DFT results

When Li2Sc2Se3Te in C2 is calculated with HSE06, the calculated band gap is 2.8 eV.
When Al2InGa2As5 in Cm (+1.2% biaxial strain in the (010) plane) is calculated with HSE06, the calculated band gap is 1.3 eV.
When NaLi2Sb in R3m is calculated with B3PW91, the calculated band gap is 1.5 eV.
We ran PBEsol on Ca₂SSe in P4̄m2, No. 115 and found that its calculated band gap is 3.0 eV.
When La₅Nb₂O₁₂ in C2/m, No. 12 is calculated with HSE06 (remark: doubtful: a missing or small moment may come from starting with too little spin, or none), the calculated band gap is 0.0 eV.
When CdAlSiN3 in P21 (+3% biaxial strain in the (100) plane, other dimensions held) is calculated with HSEsol, the calculated band gap is 3.1 eV.
We ran DD-RSH-CAM on As₂Ca₂KRb in P4mm, No. 99 (on the lattice of RbKCa2P2) and found that its calculated band gap is 2.5 eV.
When Cd3HgZn2Te6 in Cm (+3% biaxial strain in the (100) plane, other dimensions held) is calculated with HISS, the calculated band gap is 1.5 eV.
We ran r2SCAN on Al₂CuGaLa in Fmm2, No. 42 and found that its calculated band gap is 0.0 eV.
We ran vdW-DF-C09 on AuMg₂Sr in Cmcm, No. 63 and found that its calculated band gap is 0.0 eV.
When AlAsGa₂P₂ in P3m1, No. 156 (+1.2% biaxial strain in the (0001) plane) is calculated with HSE06, the calculated band gap is 2.1 eV.
We ran HSE06 on O₄SbSc in Cmmm, No. 65 and found that its calculated band gap is 3.4 eV.
We ran PBEsol on DyNaS₂ in R3̄m, No. 166 (+2% biaxial strain in the (11-20) plane) and found that its calculated band gap is 0.0 eV.
We ran r2SCAN+rVV10 on S₂Se₃TeZr₃ in P1, No. 1 and found that its calculated band gap is 0.6 eV.
When LaAsO₄ (lanthanum orthoarsenate) in I4₁/amd, No. 141 (on the lattice of LaVO4) is calculated with r2SCAN+D3(BJ), the calculated band gap is 4.9 eV.
When Al₄N₅Sc in I4̄m2, No. 119 (-0.75% uniaxial strain along [100]) is calculated with HSE06, the calculated band gap is 3.8 eV. Experiment gives Sc0.20Al0.80N (wurtzite, P63mc) a band gap of 5.4 eV (film, optical absorption).